Calculated properties

HSE06+D3(BJ) gives Se substituting for I (4-fold site) in BaI2 (space group P-62m) (5.56% Se) a calculated widest gap near the Fermi level of 1.939 eV, a calculated gap between filled and empty levels of 1.832 eV, a net spin moment of the cell of 1 μB and a largest spin moment on one atom of 0.434 μB.
In experiments on In0.5Ga0.5N (alloy, wurtzite, P63mc), the band gap is 1.75 eV (film, 295 K, optical absorption). PBEsol gives Sn on the In site in tetragonal GaInN2 (space group No. 115) (under -0.5% of biaxial strain in the (001) plane (on the ordered crystal's own axes), 1 in 8) a calculated widest gap near the Fermi level of 0.207 eV and a calculated gap between filled and empty levels of 0.000 eV.
PBE predicts that a neutral N vacancy (3-fold site) in orthorhombic Si2CN4 (space group No. 41) (28-atom cell) has a calculated widest gap near the Fermi level of 1.433 eV and a calculated gap between filled and empty levels of 0.539 eV.
LDA gives trigonal ZnCdS2 (space group No. 156) a calculated widest gap near the Fermi level of 1.495 eV and a calculated gap between filled and empty levels of 1.495 eV.
HSE06@PBE gives wolframite indium orthoniobate a calculated widest gap near the Fermi level of 5.100 eV and a calculated gap between filled and empty levels of 5.100 eV.
LDA predicts that Cl on the Te site (next to 1 Cd and 3 Mg) in monoclinic ZnCd3MgTe5 (space group No. 8) (1 in 15) has a calculated widest gap near the Fermi level of 0.645 eV and a calculated gap between filled and empty levels of 0.000 eV.
PBE0 predicts that tetragonal InSc2N3 (space group No. 139) has a calculated widest gap near the Fermi level of 2.337 eV and a calculated gap between filled and empty levels of 2.337 eV.
revPBE gives Al on the Cd site in cubic SnCd4SiO8 (space group No. 216) (25% Al) a calculated widest gap near the Fermi level of 0.731 eV and a calculated gap between filled and empty levels of 0.000 eV.
r²SCAN gives Ag substituting for Cd (next to 2 S and 2 Se) in Cd5S3Se2 (space group I-4m2) (10% Ag) a calculated widest gap near the Fermi level of 1.066 eV and a calculated gap between filled and empty levels of 0.000 eV.
In the lab, undoped SiO2 (quartz, P3121) shows a band gap of 9.0 eV (approximate). HSE06@PBE predicts that a neutral O vacancy (site 5 of 5) in coesite (silicon(IV) oxide) (24-atom cell) has a calculated widest gap near the Fermi level of 7.064 eV and a calculated gap between filled and empty levels of 7.064 eV.
TPSS gives Sr2CuTeO6 (space group I4/m) (remark: doubtful) a calculated widest gap near the Fermi level of 0.543 eV.
r²SCAN gives Hf substituting for Ti in a sheet of CdTiCl6 (1 in 4) a calculated widest gap near the Fermi level of 2.437 eV and a calculated gap between filled and empty levels of 2.437 eV.
HSE06@PBE gives a neutral S-on-Se antisite in trigonal Mo2S2SeTe (space group No. 156) (under -3% of biaxial strain in the (0001) plane, 24-atom cell) a calculated widest gap near the Fermi level of 1.044 eV and a calculated gap between filled and empty levels of 1.044 eV.
HSE06 gives Te on the I site (site 1 of 3) in monoclinic Mg2Cs2Br3I3 (space group No. 6) (11.1% Te) a calculated widest gap near the Fermi level of 2.483 eV, a calculated gap between filled and empty levels of 1.492 eV and a largest spin moment on one atom of 0.420 μB.
rSCAN predicts that In substituting for Ga in GaAlPAs (space group Pmm2) (1 in 8) has a calculated widest gap near the Fermi level of 1.543 eV and a calculated gap between filled and empty levels of 1.543 eV.
PBEsol gives a neutral Na vacancy (10-fold site) in Na4HgP2 (space group R-3m) (28-atom cell) a calculated widest gap near the Fermi level of 1.000 eV and a calculated gap between filled and empty levels of 0.000 eV.